Simulation summary

r2SCAN run on PrAlO3 [R-3c] finished: volume = 10.8 Å³/atom; vs expt.: volume = 10.78 Å³/atom (diffraction)
r2SCAN run on rhombohedral ScAlCO [R-3m], temperature: 300 finished: lattice contribution to the c-axis thermal conductivity at 300 K from Boltzmann transport theory at the r2SCAN level = 16.83 W/(m·K)